Computed values

## A15 Ta3Au
SCAN results
cell volume per atom: 17 A^3/atom
measured: volume 17.78 Å³/atom (diffraction)

## TiCu2Al in #225, P = 8 GPa
DFT-PBEsol results
C44: 126.8 GPa
νH: 0.321
isotropic aggregate VP: 6.502 km/s
transverse elastic wave velocity in the polycrystal: 3.338 km/s
θD^el: 478.3 K

## 2H-silicon carbide, under biaxial strain of -1% in the (10-10) plane
DFT-PBEsol results
unit cell dimension c: 4.997 angstrom
theoretical density: 3.274 g/cm³
nearest-neighbor distance averaged over all atoms: 1.872 angstrom
minimum first-shell coordination distance d_min of Si: 1.872 angstrom
first-shell Si bond distance (max.): 1.882 angstrom
strain perpendicular to the (10-10) plane: 0.339 %
measured: unstrained SiC (2H (wurtzite), P63mc): a = 3.08, c = 5.05 Å; unstrained SiC (2H wurtzite, P63mc): density 3.2 g/cm³ (single crystal, X-ray density, X-ray diffraction)

## Cu3InGa2O6 in C2/m
PET-OMAD-S (machine-learned potential) results
compression modulus: 151 GPa